{"compound": "orthorhombic PdPtRhZr", "space_group": "Pmmm, No. 47", "method": "DFT-PBEsol", "computed band-gap energy [eV]": 0.0}
{"compound": "monoclinic CdMgSeS", "space_group": "Cc, No. 9", "method": "DFT-r2SCAN", "mean separation ⟨d⟩ between sulfur and its 4 closest neighbors [Å]": 2.505}
{"compound": "tetragonal CuFeS", "space_group": "P4/nmm, No. 129", "method": "DFT-PBEsol", "remark": "doubtful; without LO-TO splitting", "top zone-centre optical mode [cm-1]": 419}
{"compound": "monoclinic TiTe3", "space_group": "P21/m, No. 11", "method": "optPBE-vdW", "E_form [eV/atom]": -0.5}
{"compound": "cubic CaBa", "space_group": "Fd-3m, No. 227", "method": "DFT-HSE06", "volume [Å³ per atom]": 53}
{"compound": "monoclinic AgFrF5", "space_group": "C2/m, No. 12", "system": "(010) plane strained biaxially by +2%", "method": "HISS", "electronic density of states near the Fermi level (within about 0.2 eV) [states/eV per atom]": 0.057}
{"compound": "trigonal InGa2PBi2", "space_group": "P3m1, No. 156", "method": "TASK", "computed band-gap energy [eV]": 0.0}
{"compound": "tetragonal Ga3NSb2", "space_group": "I-4m2, No. 119", "method": "TM", "electronic density of states near the Fermi level (within about 0.2 eV) [states/eV per atom]": 0.306}
{"compound": "tetragonal Sc2AsSe", "space_group": "P4/mmm, No. 123", "method": "TM", "volume [Å³ per atom]": 20}
{"compound": "inverse perovskite InTi3N", "method": "DFT-HSE06", "E_form [eV/atom]": -0.9}
{"compound": "trigonal SnHfS2Te2", "space_group": "P3m1, No. 156", "method": "rVV10", "E_form [eV/atom]": -0.7}
{"compound": "tetragonal Al2PtMo", "space_group": "P4/mmm, No. 123", "system": "constrained to the MoCuAl2 lattice", "method": "HISS", "electronic density of states near the Fermi level (within about 0.2 eV) [states/eV per atom]": 0.190, "mean carrier speed at the Fermi energy [10⁵ m/s]": 5.855}
{"compound": "zircon-type VLuO4", "lab value": "band gap = 3.79 eV (normal-incidence reflectance maximum)", "method": "DD-RSH-CAM+SOC", "computed minimum direct energy gap [eV]": 6.084}
{"compound": "stannite-type SnZnCu2S4", "lab value": "a = 5.427, c = 10.848 Å (kesterite, powder, X-ray diffraction), density = 4.567 g/cm³ (kesterite, powder, X-ray density, X-ray diffraction)", "method": "DFT-r2SCAN", "a [Å]": 5.404, "c [Å]": 10.85, "density [g/cm³]": 4.604, "average distance from each atom to its closest neighbor [Å]": 2.320, "mean separation ⟨d⟩ between copper and its 4 closest neighbors [Å]": 2.296}
{"compound": "tetragonal PbCaTe2", "space_group": "P4/mmm, No. 123", "method": "ωB97X", "computed band-gap energy [eV]": 5.1}
{"compound": "orthorhombic V2TaSi6", "space_group": "C222, No. 21", "method": "DFT (LDA)", "remark": "doubtful: it includes the strain energy of another functional's geometry", "E_form [eV/atom]": -0.5}
{"compound": "MgHfFe4", "space_group": "F-43m", "method": "DFT-PBEsol", "C44 [GPa]": 101.4, "maximum spin magnetic moment on a single atom [Bohr magnetons]": 1.544, "Poisson's ratio (Voigt–Reuss–Hill average)": 0.270, "aggregate compressional wave velocity VP [km/s]": 5.642, "speed of sound (shear waves, polycrystal) [km/s]": 3.165, "elastic-constant Debye temperature TD [K]": 445.8}
{"compound": "monoclinic Al2Ag2S3Te", "space_group": "C2, No. 5", "method": "DFT-HSE06", "computed band-gap energy [eV]": 2.6}
{"compound": "tetragonal ReRb2CsO4", "space_group": "I-4, No. 82", "system": "(001) plane strained biaxially by +2.4%", "method": "MACE-MPA-0+D3(BJ) (machine-learned potential)", "strain energy [meV atom⁻¹]": 4.832, "mean in-plane stress σ∥ (positive = tensile) [GPa]": 1.426}
{"compound": "P2S3", "space_group": "Pmn21", "method": "PET-MAD-S 1.6+D3(BJ) (machine-learned potential)", "volume [Å³ per atom]": 25}
{"compound": "tetragonal PbCdBe2Se4", "space_group": "I-4, No. 82", "method": "r2SCAN+rVV10+SOC", "volume [Å³ per atom]": 23}
{"compound": "trigonal Zr3S4Se2", "space_group": "P3m1, No. 156", "method": "evGW0@r2SCAN", "computed band-gap energy [eV]": 1.5}
{"compound": "cubic Zr3ScC", "space_group": "Pm-3m, No. 221", "method": "DFT-HSE06", "electronic density of states near the Fermi level (within about 0.2 eV) [states/eV per atom]": 0.792, "Hill shear modulus [GPa]": 65.90, "VRH-averaged elastic modulus E [GPa]": 168.1, "C11 [GPa]": 215.0, "C12 [GPa]": 79.30, "C44 [GPa]": 64.62}
{"compound": "trigonal CaSrS2O8", "space_group": "P-3m1, No. 164", "method": "DFT-HSE06", "volume [Å³ per atom]": 15}